NiZnSn₂O₆ in R3, #146 / PBE+U / magnetic moment per atom: 0.00 Bohr magnetons per atom
Na₁₄MnCoO₉ in P3, #143 / PBE+U / unit-cell edge length a: 6.697 Å / unit-cell edge length c: 9.409 Å
HfAg₃ in Pm3̄m, #221 / DFT-PBE / lowest optical-branch frequency at the BZ center (negative for an imaginary mode): 73.51 cm^-1
Sc₃GaO₆ in R3, #146, +3% biaxial strain in the (11-20) plane / DFT-r2SCAN / directionally averaged hole effective mass (harmonic mean): 1.306 m_e / energy difference ΔE with respect to the unstrained lattice: 17.26 meV/atom / average in-plane stress (tensile positive): 8.086 GPa
ordered Ge₀.₆₂₅Si₀.₃₇₅ in Cm, #8, -3% uniaxial strain along [010], other dimensions held / Tersoff (force field) / energy difference ΔE with respect to the unstrained lattice: 10.14 meV/atom / uniaxial stress (tension positive): -5.060 GPa
CsRbSn2Cl6 in P4/mmm / PET-OMAD-S+D3(BJ) (machine-learned potential) (remark: without LO-TO splitting) / maximum zone-center phonon frequency (no LO-TO splitting): 253 cm^-1
tetragonal WSi2 in I4/mmm, -3.6% biaxial strain in the (001) plane, other dimensions held / PET-MAD-S 1.6 (machine-learned potential) / energy difference ΔE with respect to the unstrained lattice: 62.42 meV/atom / average in-plane stress (tensile positive): -23.38 GPa
Ruddlesden–Popper KLaTiO₄, -1% biaxial strain in the (001) plane / DFT (LDA) / computed band gap E_g: 2.38 eV; vs observed: unstrained KLaTiO4 (P4/nmm): band gap = 4.09 eV (powder)
ordered CdS₀.₅Se₀.₅ in P3m1, #156, at 0.5 GPa / PBE+D4 / average volume per atom: 26.7 Å3/atom
wurtzite InN in P63mc / DFT-PBE (remark: doubtful) / VRH shear modulus G: 51.57 GPa / VRH-averaged elastic modulus E: 135.5 GPa / elastic tensor component C11: 197.2 GPa / elastic tensor component C12: 94.18 GPa / elastic tensor component C13: 75.78 GPa / elastic tensor component C33: 204.7 GPa; vs observed: C12 = 104 GPa (wurtzite, 300 K); InN (P63mc): C11 = 225 GPa (film, grazing-incidence inelastic x-ray scattering), C13 = 108 GPa (film, grazing-incidence inelastic x-ray scattering), C33 = 265 GPa (film, grazing-incidence inelastic x-ray scattering)
ordered Sn₀.₂₅Si₀.₂₅Ge₀.₅ in I4̄2d, #122 / PET-MAD-S 1.6 (machine-learned potential) (remark: without LO-TO splitting) / maximum zone-center phonon frequency (no LO-TO splitting): 382 cm^-1
calcium peroxide (CaO₂) in I4/mmm, #139 / DFT-PBEsol / total (electronic + ionic) dielectric constant: 20.3
PZT 50/50 (Pb₂ZrTiO₆) in Pmm2, #25, +1.2% biaxial strain in the (001) plane / SevenNet-l3i5 (machine-learned potential) / average volume per atom: 14.5 Å3/atom
Sr₃HfTiO₇ in I4mm, #107, -1.2% biaxial strain in the (001) plane / DFT-r2SCAN / energy difference ΔE with respect to the unstrained lattice: 4.424 meV/atom / average in-plane stress (tensile positive): -4.156 GPa
LaMn₄Ga₈ in I4/mmm, #139 / DFT-PBEsol / average volume per atom: 15.4 Å3/atom
LaInN₂ in P4/mmm, #123, at 6 GPa / r2SCAN+rVV10 / average volume per atom: 15.3 Å3/atom